DFT results

Sn$_{4}$GeTe$_{5}$ in No. 79 / DFT-r2SCAN / lowest q = 0 optical phonon frequency ν$_{opt}$ (minus sign if imaginary) -32.72 cm⁻¹
MgZrNi$_{2}$ in No. 225 / DFT-PBEsol / calculated VBM–CBM gap 0.00 eV
Al$_{2}$Ga$_{2}$PAs$_{3}$ in No. 25 / DFT-PBEsol / calculated VBM–CBM gap 1.14 eV
InGaS$_{2}$ in No. 8 / r2SCAN+rVV10 / harmonic average of the effective mass of holes over crystal directions 0.445 m₀
rhombohedral elemental antimony / PET-OMAD-S (machine-learned potential) / cell volume per atom 29.8 Å³ per atom [lab value: volume 30.14 Å³/atom (diffraction)]
triclinic Ag₂CuSbO₄ in No. 1 / DFT-r2SCAN / ΔH$_{f}$ -0.67 eV per atom
Y3Zr3Sb2As4 in P-1 / r2SCAN+SOC (remark: doubtful: it includes the strain energy of another functional's geometry) / energy relative to the composition-weighted average of YZrSb$_{2}$ and YZrAs$_{2}$ in their R$\bar{3}$m forms 27.13 meV atom⁻¹
Fe$_{4}$AlGe$_{3}$ in No. 229 / DFT-r2SCAN / density of states within about 0.4 eV of the Fermi energy 0.425 states/eV per atom / maximum zone-centre vibrational frequency of the computational cell 376.6 cm⁻¹ / energy relative to the composition-weighted average of FeAl and FeGe in their Pm$\bar{3}$m forms -54.33 meV atom⁻¹
Cs$_{4}$AuHCl$_{2}$ in No. 10 / PET-MAD-S 1.6 (machine-learned potential) / ΔH$_{f}$ -1.25 eV per atom
Al$_{5}$AgSe$_{8}$ in No. 216 / PET-MAD-S 1.6 (machine-learned potential) / Poisson's ratio (Voigt–Reuss–Hill average) 0.341 / aggregate compressional wave velocity V$_{P}$ 4.780 km s⁻¹ / transverse wave speed c$_{T}$ in a polycrystalline solid 2.349 km s⁻¹ / Debye temperature from elastic constants 280.8 K
Ta2O5 in Cmmm, at 6 GPa / SevenNet-0 (machine-learned potential) (remark: without LO-TO splitting) / top zone-centre optical mode 860 cm⁻¹
Ta$_{3}$WN$_{4}$ in No. 187 / DFT-PBEsol / ΔH$_{f}$ -1.08 eV per atom
MgCdAs4 in P2221, 2 + 2 superlattice / DFT-r2SCAN / ΔH$_{f}$ -0.29 eV per atom
SiGe in No. 69, -0.5% biaxial strain in the (001) plane / DFT-r2SCAN / cell length a 3.896 angstrom / unit cell dimension b 9.449 angstrom / c-axis length 9.742 angstrom / theoretical density 3.731 g/cc / average distance from each atom to its closest neighbor 2.383 angstrom / shortest bond length from Si to its first coordination sphere 2.345 angstrom
CdAl$_{4}$P$_{4}$Se in No. 160 / r2SCAN+D4 / harmonic average of the effective mass of holes over crystal directions 0.475 m₀
Li$_{2}$AgPSe$_{4}$ in No. 121 / DFT-PBEsol / ΔH$_{f}$ -0.52 eV per atom